PBE gives a (110)-oriented surface of body-centered cubic Mo (8.8-Å-thick slab) (remark: doubtful: it includes the strain energy of another functional's geometry) a γ_surf of 2.86 J m⁻². In experiments on Mo (Im-3m), the mean surface energy is 1.96 J/m² (at melting point).
r²SCAN gives SiGe5C4 [Cm] (remark: doubtful: it includes the strain energy of another functional's geometry) an enthalpy of formation of 0.81 eV atom⁻¹.
PBE gives cubic TiSrO3 a bulk modulus B of 171 GPa. In experiments on it, the bulk modulus is 177 GPa (cubic perovskite, resonant ultrasound spectroscopy).
PBE gives the (001) surface of BaNi2As2 [C2/m] (3.9 Å film) an electronic DOS in a window of about ±0.2 eV centered on the Fermi energy of 0.494 states/eV per atom.
r2SCAN+rVV10 predicts that VSc4Zr2Te2 [Amm2] has an electronic DOS in a window of about ±0.4 eV centered on the Fermi energy of 0.743 states/eV per atom.
LDA gives the (010) surface of HFeSe2 [Pnnm] (8.9 Å film) (remark: doubtful) an electronic DOS in a window of about ±0.2 eV centered on the Fermi energy of 0.925 states/eV per atom, a spin polarisation of the electronic states near the Fermi level of -44.80 % and a largest local magnetic moment (spin contribution) of 2.072 μ_B.
HSE06@PBE predicts that SnGe2C3 [Imm2] has a computed VBM–CBM gap of 2.10 eV.
PBE+D3 gives MgO [F-43m] a cell volume per atom of 12.1 Å^3/atom. In the lab, MgO (Fm-3m) shows a volume of 9.33 Å³/atom (298 K, diffraction).
PBE gives Al2SeS [Pmn21] a lattice parameter a of 3.745 Å, a b-axis length of 9.346 Å, a c-axis length of 5.801 Å, a calculated density of 2.698 g cm⁻³, an average distance from each atom to its closest neighbor of 2.384 Å and a min. internuclear distance of 2.318 Å.
LDA gives the (010) surface of FeB4 [Pnnm] (7.9 Å film) (remark: doubtful) an electronic DOS in a window of about ±0.2 eV centered on the Fermi energy of 0.360 states/eV per atom.
r2SCAN+D3(BJ) gives the (100) surface of SrBiO2I [Cmcm] (8.8 Å film) an ionization potential (IP) of 5.75 eV.
PBEsol+D3(BJ) gives a 2D form of β-InSe (2 layers thick) a computed VBM–CBM gap of 1.00 eV. Measurements on bulk InSe (P63/mmc) find a band gap of 1.34 eV (single crystal, 17 K, optical absorption edge).
MACE-MPA-0+D3(BJ) (machine-learned potential) predicts that a (110)-oriented surface of LaSO [Cmce] (5.4-Å-thick slab) has a γ_surf of 1.21 J m⁻².
PBE predicts that a (010)-oriented surface of BiSb [P21/m] (9.0-Å-thick slab) has a γ_surf of 0.30 J m⁻².
PBE predicts that the (010) surface of RbAuBr3 [C2/m] (14.9 Å film) has an ionization potential (IP) of 6.40 eV.
PBE0@PBE gives a (010)-oriented surface of SnCdNa2Se4 [C2/m] (6.0-Å-thick slab) a computed VBM–CBM gap of 2.29 eV.
PBEsol gives a (010)-oriented surface of GeSiC [C2/m] (6.9-Å-thick slab) an electronic DOS in a window of about ±0.2 eV centered on the Fermi energy of 0.261 states/eV per atom.
PET-MAD-S 1.6 (machine-learned potential) gives a (10-10)-oriented surface of Pb3STe2 [P-3m1] (15.6-Å-thick slab) a γ_surf of 0.32 J m⁻².
PBEsol predicts that Ta2AsP [P-6m2] has a cell volume per atom of 16.2 Å^3/atom.
PBEsol predicts that a neutral vacancy on the hafnium sublattice in HfB2 [P-3m1] (54-atom supercell) has an electronic DOS in a window of about ±0.4 eV centered on the Fermi energy of 0.120 states/eV per atom.
PBEsol predicts that the (010) surface of FeB-type YNi [Pnma] (6.1 Å film) has a γ_surf of 1.44 J m⁻².
rSCAN predicts that a (100)-oriented surface of Pb5Se3Te2 [C2/m] (12.7-Å-thick slab) (remark: doubtful: it includes the strain energy of another functional's geometry) has a γ_surf of 0.34 J m⁻².
PBE gives a neutral vacancy on the antimony sublattice (next to 4 Al) in Al2GaSb3 [P3m1] (24-atom supercell) an average outward relaxation of the first-neighbor shell around the defect of -0.208 Å and a max. displacement of host atoms of 0.708 Å.
PBEsol gives a (111)-oriented film of Mg2Ge (ca. 11 Å thick, outermost magnesium exchanged for tin) an average distance from each atom to its closest neighbor of 2.787 Å, a thickness d from the bottommost to the topmost atom of 9.931 Å and a distance from a substituent to the closest unsubstituted atom of the slab of 2.909 Å.
PBE predicts that Au2LiKS2 [Amm2] (remark: doubtful: the cell's symmetry or starting geometry may have kept it from a lower structure) has a lattice parameter a of 6.453 Å, a b-axis length of 5.868 Å, a c-axis length of 8.436 Å, a calculated density of 5.241 g cm⁻³, an average distance from each atom to its closest neighbor of 2.513 Å and a min. internuclear distance of 2.326 Å.
PBEsol predicts that Sn4Sr3BaO12 [Pmm2] has a cell volume per atom of 13.5 Å^3/atom.
PBE+D3(BJ) predicts that a 2D form of HfSe2 [P63/mmc] (3 layers thick) has a cleaving energy of 0.43 J m⁻².
PBEsol predicts that a (110)-oriented surface of 3C-GaP (5.8-Å-thick slab) has an ionization potential (IP) of 5.40 eV. Experimentally, it has an ionisation energy of 6.01 eV ((110) face).
SCAN gives tellurium substituting for arsenic (8-fold site) in Zn4RbAs3 [P4/mmm] (1 out of 12) (remark: doubtful: it includes the strain energy of another functional's geometry) a substitution energy E_sub of 0.60 eV.
PET-OMat-S (machine-learned potential) predicts that Sn3GeHf2N8 [Pm] has an ω_max(Γ) of the simulation cell of 808.6 cm-1.
PBE+D3(BJ) predicts that a sheet of Bi3SbSe2Te4 [Pm] (1 layer) has an enthalpy of formation of -0.17 eV atom⁻¹.
PBE predicts that antimony substituting for lead in orthorhombic PbCl2 (dopant: Sb, 12.5%) has a total spin magnetic moment of the cell of 1 μ_B and a largest local magnetic moment (spin contribution) of 0.287 μ_B.